| crystal | space group | system | theory | remark | average volume per atom [Å³ per atom] | observed |
|---|---|---|---|---|---|---|
| Ni$_{3}$PtSi$_{4}$ | Pm | ε$_{biax}$ = -0.75% in the (001) plane | PBEsol | - | 13 | - |
| Co$_{6}$MoTa | P4/mmm | ε$_{biax}$ = +1.5% in the (001) plane | EAM (force field) | - | 12 | - |
| ordered Cd$_{0.5}$Zn$_{0.5}$Sc$_{2}$O$_{4}$ | F$\bar{4}$3m | at p = 20 GPa | CHGNet 0.3.0 (machine-learned potential) | - | 12 | - |
| CdI2-type magnesium bromide | - | - | PBE+rVV10L | - | 27 | - |
| O$_{4}$TaTi | Cmmm | - | PBEsol | - | 11 | - |
| LiCuPbN2 | P-4m2 | at 4 GPa | PBEsol | - | 12 | - |
| ordered InAl$_{0.5}$Ga$_{0.5}$S$_{3}$ | P1 | - | SevenNet-l3i5 (machine-learned potential) | - | 26 | - |
| Cd$_{2}$Cl$_{3}$P$_{3}$Ti$_{2}$ | C2/m | - | PBE+D3(BJ) | - | 20 | - |
| In2GaAlSe6 | P-6m2 | - | PBE | - | 25 | - |
| Cs2NaYCl6 | Fm-3m | - | CHGNet 0.3.0+D3(BJ) (machine-learned potential) | - | 31 | volume = 30.97 Å³/atom (diffraction) |
| strontium lanthanum gallate (SrLaGaO$_{4}$) | I4mm | - | PBEsol | - | 13 | - |
| SnSi2Ge3 | P3m1 | -1.5% uniaxial strain along [1-100] | MACE-MPA-0 (machine-learned potential) | - | 24 | - |
| MnFe5 | P2/m | -1% biaxial strain in the (010) plane | MEAM (force field) | - | 12 | - |
| HfSb$_{2}$Zn | R3m | - | PBEsol | - | 31 | - |
| 2H-tin(IV) sulfide | P$\bar{3}$m1 | - | PET-OMAD-S+D3(BJ) (machine-learned potential) | - | 21 | - |
| AlHf$_{2}$N$_{3}$ | Immm | at p = 12 GPa | revPBE | - | 11 | - |
| O$_{6}$RbW$_{2}$ | Fd$\bar{3}$m | - | PET-OMAD-S (machine-learned potential) | - | 15 | - |
| Ba$_{2}$O$_{6}$PbZr | P4/mmm | - | SevenNet-l3i5 (machine-learned potential) | - | 16 | - |
| bismuth phosphide (BiP) | R3m | - | r2SCAN | - | 26 | - |
| cubic indium(III) phosphide | F$\bar{4}$3m | ε$_{biax}$ = +1% in the (001) plane | GFN1-xTB (tight binding) | - | 27 | unstrained InP (F-43m): volume = 25.27 Å³/atom (diffraction) |
| NaLaHf2O6 | I-42m | +2% uniaxial strain along [001] | SevenNet-l3i5 (machine-learned potential) | - | 14 | - |
| HgGa2S4 | P1 | - | SevenNet-l3i5 (machine-learned potential) | - | 23 | HgGa2S4 (I-4): volume = 22.21 Å³/atom (diffraction) |
| NbW2ReS8 | Pmm2 | - | GFN1-xTB (tight binding) | doubtful: it relaxed to a cell whose proportions differ from the given one's by over 8% | 16 | - |
| GaIn$_{2}$N$_{4}$Y | I4/mmm | - | MACE-MPA-0 (machine-learned potential) | - | 13 | - |